Computed values

compound; space group; system; experiment; theory; remark; cell volume per atom [A^3/atom]
FeNi4Pt; Cmmm; (100) biaxial strain, ε = +1.5%; -; SevenNet-0 (machine-learned potential); -; 11.9
SnSe; Pm-3m; -; SnSe (Fm-3m): volume 27.27 Å³/atom (diffraction); SCAN+rVV10; -; 24.4
NiPd2; Pnma; alternating spin-up and spin-down (010) planes; -; DFT-r2SCAN; -; 13.9
CrF6Ni; R-3; (0001) biaxial strain, ε = -3%; -; r²SCAN0; -; 11.1
Bi2CaFeO6; R3; -; -; PET-OMat-S (machine-learned potential); -; 14.4
C20H20AsF6O4S12; P-1; at a pressure of 1 GPa; C20H20AsF6O4S12 (P-1) at ambient pressure: volume 12.47 Å³/atom (293 K, diffraction); HSE06+D3(BJ); -; 11.1
Ag2HgGeSe4; Pmn21; -1% biaxial strain in the (001) plane; -; N12; -; 26.0
Ta6C3N; R3; -; -; DFT-PBEsol; -; 12.5
Ca2MoO5; C2; (001) biaxial strain, ε = -2.25%; -; DFT-PBEsol; -; 14.3
Al5Mn3; Cmmm; -; -; SevenNet-0 (machine-learned potential); doubtful: it relaxed to a cell whose proportions differ from the given one's by over 8%; 13.5
Au2CuSb4; R-3m; -; -; PET-OMat-S (machine-learned potential); -; 24.2
ZnO2; Pa-3; +2% uniaxial strain along [110]; -; PET-OMat-S+D3(BJ) (machine-learned potential); -; 10.0
LaV2O6; C2/m; +1.5% biaxial strain in the (010) plane; -; DFT-PBEsol; -; 15.5
Cd3GaSn4Sr2; P-4m2; -; -; DFT-r2SCAN; -; 28.1
CoFeZr; Imma; -; -; SevenNet-l3i5 (machine-learned potential); -; 14.2
PtV; P4/mmm; -; volume 14.08 Å³/atom (diffraction); PET-OMat-S (machine-learned potential); -; 14.3